Calculated properties

crystal, symmetry, case, expt., theory, remark, result
Hf2TaC2N, P-3m1, -, -, r2SCAN, -, in-plane ρ0 × λ (⊥ c) 10.98 10⁻¹⁶ Ω m²; out-of-plane (c-axis) ρλ product 23.30 10⁻¹⁶ Ω m²; isotropic Poisson ratio (VRH) 0.213; longitudinal wave velocity of the polycrystalline aggregate 6.358 km s⁻¹; isotropic aggregate VS 3.838 km s⁻¹; elastic Debye temperature θD 556.0 K
hexagonal NiS, -, -, -, PBEsol, -, "density of states N(E) averaged over approximately EF ± 0.2 eV 0.623 states/eV per atom; ħω_p (directional average) 4.647 eV; ħω_p,ab 3.978 eV; Drude plasma frequency for light polarized along c 5.756 eV; orientation-averaged ρλ product 10.57 10⁻¹⁶ Ω m²; in-plane ρ0 × λ (⊥ c) 14.53 10⁻¹⁶ Ω m²"
hexagonal diamond Si, -, -, "Si (Fd-3m): Poisson's ratio = 0.22 (298 K), Vickers hardness = 1100 kgf/mm²; Si (cubic, Fd-3m): longitudinal speed of sound = 9 km/s; Si (diamond cubic, Fd-3m): shear modulus = 63.7 GPa (300 K, square root of c44(c11-c12)/2 from single-crystal constants); Si (phase not stated): Young's modulus = 160 GPa (polycrystal, microscale structure)", PET-OMAD-S (machine-learned potential), -, isotropic shear modulus μ (Hill approximation) 49.81 GPa; VRH-averaged elastic modulus E 125.1 GPa; energy relative to the diamond cubic phase 2.07 meV per atom; isotropic Poisson ratio (VRH) 0.256; HV (empirical estimate) 7.521 GPa; longitudinal wave velocity of the polycrystalline aggregate 8.076 km s⁻¹
rocksalt ClLi, -, -, -, r2SCAN, -, reciprocal of the direction-averaged inverse hole effective mass 1.147 m₀
breithauptite (NiSb), -, +3% uniaxial strain along [0001], unstrained NiSb (P63/mmc): volume = 17.22 Å³/atom (diffraction), SevenNet-l3i5 (machine-learned potential), -, mean atomic volume 18 Å³/atom
B₄HfTa, Pmmm, -, -, PET-OMAD-S (machine-learned potential), -, mean atomic volume 9 Å³/atom
kotulskite (PdTe), P6₃/mmc, -, "resistivity = 61.7 μΩ cm (NiAs-type hexagonal, single crystal, 300 K, four-probe resistivity)", r2SCAN, -, electrical resistivity at 300 K 27 μΩ-cm
HfN₂Zr, P6̄m2, -, -, PBEsol, -, mean atomic volume 12 Å³/atom
antiperovskite CInTi₃, -, -, -, PET-MAD-S 1.6 (machine-learned potential), -, mean atomic volume 15 Å³/atom
AlTi, P6̄m2, -, -, EAM (force field), -, mean atomic volume 18 Å³/atom
Hg₄STe₃, P4̄3m, -, -, PET-OMAD-S (machine-learned potential), -, mean atomic volume 32 Å³/atom
NbRu₃Ta₂, P4/mmm, -, -, PET-OMAD-S (machine-learned potential), -, c44 67.83 GPa; isotropic Poisson ratio (VRH) 0.366; longitudinal wave velocity of the polycrystalline aggregate 4.824 km s⁻¹; isotropic aggregate VS 2.217 km s⁻¹; elastic Debye temperature θD 297.8 K
AgAl₃, Pm3̄m, -, -, PET-OMAD-S (machine-learned potential), without LO-TO splitting, ω_max(Γ) 274 cm-1
Br₄CsRb₃, Pm3̄m, -, -, PET-OMAD-S (machine-learned potential), -, isotropic shear modulus μ (Hill approximation) 6.62 GPa; VRH-averaged elastic modulus E 17.14 GPa; ω_max(Γ) of the simulation cell 97.89 cm-1; enthalpy of mixing ΔH_mix from the Fm3̄m end members RbBr and CsBr 7.260 meV per atom; isotropic Poisson ratio (VRH) 0.294; longitudinal wave velocity of the polycrystalline aggregate 2.542 km s⁻¹
macedonite (O₃PbTi), -, "+2% biaxial strain in the (001) plane, other dimensions held", -, PBEsol, -, reciprocal of the direction-averaged inverse hole effective mass 0.532 m₀; E_strained − E_unstrained 9.983 meV per atom; mean in-plane stress (negative in compression) 6.079 GPa
Li₂O₂Pd, Immm, "-2.25% uniaxial strain along [010], other dimensions held", -, PBEsol, doubtful, reciprocal of the direction-averaged inverse hole effective mass 2.268 m₀